DFT results

Task: estimate the HSE06 result for Mg₆O₅Se [C2/m].
Answer: Debye temperature derived from elastic moduli 635.0 K

Q: What does PBEsol give for Gd₂AgZn [P4/mmm] (-1% biaxial strain parallel to (001))?
A: The calculated band gap is 0.00 eV.

Q: What does PBEsol give for BaCu₂Se₂ [Pnma] (+3% biaxial strain parallel to (001))?
A: The volume per atom is 21.6 Å³/atom.
Experimentally, unstrained BaCu2Se2 (Pnma) has a volume of 21.75 Å³/atom (diffraction).

Task: estimate the rev-vdW-DF2 result for Mo3PtS7Te [Pm] (+2.4% uniaxial strain along [100]).
Answer: calculated band gap 0.00 eV

Task: estimate the MACE-MPA-0 (machine-learned potential) result for WIr2Co [Cmcm].
Answer: formation energy per atom -0.27 eV/atom

Task: estimate the PBEsol result for KTaSe₂ [P6₃/mmc].
Answer: calculated Eg^dir 1.269 eV

Q: What does HSE06 give for MnNi₆Cu [P4/mmm]?
A: The calculated band gap is 0.00 eV.

Q: What does r²SCAN give for AuCuZn₄ [C2/m]?
A: The ⟨d⟩ from the Au site to its 12 NNs is 2.742 Å.

Task: estimate the PBEsol result for Pb₂Cd₂SnSe₅ [R3̄m] (ordered R3̄m structure with 0% unlike-atom pairs).
Answer: volume per atom 25.5 Å³/atom

Q: What does LDA give for gray arsenic (ε_[112̄0] = +3%, uniaxial) (remark: doubtful: the k-mesh, or the interpolation on it, may be too coarse)?
A: The mean density of states in a window of roughly ±0.2 eV centred on EF is 0.067 states/eV per atom.

Q: What does rigid-ion Morse (force field) give for Sr3TiGeO7 [I4mm]?
A: The Hill-averaged shear modulus GH is 69.83 GPa, the VRH-averaged elastic modulus E is 180.1 GPa, the elastic modulus C11 is 217.4 GPa, the elastic modulus C12 is 100.8 GPa, the elastic modulus C13 is 105.3 GPa and the elastic modulus C33 is 225.1 GPa.

Q: What does rev-vdW-DF2 give for Ag2PtF6 [P-3m1] (on the lattice of K2PtF6)?
A: The electron band mass is 0.51 mₑ.

Q: What does LDA give for Cs2CuBrCl6 [I4/mmm]?
A: The electron band mass is 0.43 mₑ.

Q: What does PBEsol give for Na3InCl6 [R-3]?
A: The electron band mass is 0.61 mₑ.

Q: What does HSE06 give for TaHf7 [I4/mmm] (remark: doubtful: the cells may differ in a second way, such as a distortion that only some of them made, so their differences needn't come from the stated change)?
A: The formation energy per atom is 0.23 eV/atom.

Task: estimate the r²SCAN result for Ge₄SSeTe₂ [R3m] (ordered R3m structure with 30% unlike-atom pairs).
Answer: crystal density 5.449 g/cm^3, average nearest-neighbor distance ⟨dNN⟩ 2.695 Å, lattice constant a 4.023 Å and c 85.70 Å

Q: What does r²SCAN give for yttrium orthoscandate (YScO₃) [Pnma]?
A: The distance from Sc to its farthest first-shell neighbor is 2.130 Å.

Q: What does SevenNet-l3i5 (machine-learned potential) give for Sr₂Pt₃ZnGe₄ [P4̄m2]?
A: The volume per atom is 20.4 Å³/atom.

Task: estimate the PET-OMat-S (machine-learned potential) result for Sr₃MnN₃ [P6₃/m] (-0.5% biaxial strain parallel to (0001)).
Answer: volume per atom 19.4 Å³/atom

Q: What does PBEsol give for Ni₄GeSi₃ [P4mm]?
A: The volume per atom is 11.7 Å³/atom.

Task: estimate the HSE06 result for Be₂Mg₃SSe₄ [I4̄m2].
Answer: calculated Eg^dir 3.734 eV

Task: estimate the HSE06 result for Cd4MgIn3 [R-3m].
Answer: calculated band gap 0.00 eV

Q: What does r2SCAN+SOC give for Sn2SiC [R3m]?
A: The calculated band gap is 0.00 eV.

Task: estimate the r²SCAN result for Pb₃Sn₂CdTe₆ [C2/m].
Answer: formation energy per atom -0.40 eV/atom

Q: What does MACE-MPA-0 (machine-learned potential) give for Ta3TiCr2Pt2 [I4mm]?
A: The volume per atom is 15.6 Å³/atom.

Task: estimate the HSE06 result for Al₄PAsSb₂ [Cm] (ε_[001] = +1.5%, uniaxial) (remark: doubtful).
Answer: electron band mass 0.33 mₑ

Task: estimate the TASK result for V₃Pd₇ [C2/m] (in the ferromagnetic phase).
Answer: mean density of states in a window of roughly ±0.4 eV centred on EF 0.951 states/eV per atom, spin polarization ratio near the Fermi energy 66.40 % and max. atomic spin moment ms 2.409 μB

Task: estimate the r²SCAN result for vanadium(IV) oxide (VO₂) [Fm3̄m].
Answer: mean density of states in a window of roughly ±0.2 eV centred on EF 0.635 states/eV per atom, average Fermi velocity 1.471 10⁵ m/s, spin polarization ratio near the Fermi energy 100 % and max. atomic spin moment ms 1.177 μB

Q: What does rev-vdW-DF2 give for Pb2HgS2Br2 [C2/m] (on the lattice of Pb2HgS2I2)?
A: The bulk modulus is 11 GPa.

Q: What does B1WC give for GaIn₄As₂Sb₃ [I4̄m2]?
A: The calculated band gap is 0.00 eV.

Task: estimate the PBEsol result for PdCo₂RhO₆ [R3] (ordered R3 structure with 25% unlike-atom pairs).
Answer: lattice constant a 4.941 Å, c 13.55 Å, crystal density 7.360 g/cm^3 and average nearest-neighbor distance ⟨dNN⟩ 1.917 Å

Q: What does PET-OMat-S (machine-learned potential) give for MgMnRh₂ [R3̄m]?
A: The Hill-averaged shear modulus GH is 57.88 GPa, the VRH-averaged elastic modulus E is 152.6 GPa, the isotropic Poisson ratio (VRH) is 0.319, the longitudinal sound speed in the polycrystalline material is 5.113 km s⁻¹, the speed of sound (shear waves, polycrystal) is 2.639 km s⁻¹ and the Debye temperature derived from elastic moduli is 362.9 K.